Simulation summary

Crystal & Space group & Case & Theory & Result & observed \\
\hline
rubidium lithium zirconium selenide (Rb$_2$Li$_2$ZrSe$_4$) & C222 & - & r²SCAN+rVV10 & G 12 GPa; elastic modulus (E) 29 GPa & - \\
Mg3TeSe2 & Cc & In on Mg's site & the study of a defect in HSE06 (with r²SCAN+rVV10's lattice and size correction) & HSE06 acceptor ionisation energy of the defect, measured from the top of the valence band 2.74 eV; HSE06-calculated depth ΔE of the deepest defect level from the closer of E$_c$ and E$_v$ 0.68 eV; ionisation energy of the In donor (E$_{CBM}$ − E$_D$) from HSE06 0.68 eV & - \\
iron manganese germanide (Fe$_2$MnGe) & Fm$\bar{3}$m & - & r2SCAN & net spin moment 0.00 μ_B/atom & Fe2MnGe (alloy, P63/mmc): saturation moment per atom = 1.375 μB (saturation magnetization) \\
monoclinic zinc tungstate & - & - & r2SCAN & O vacancy formation energy E$_{vac}$ at the surface 4.78 eV & - \\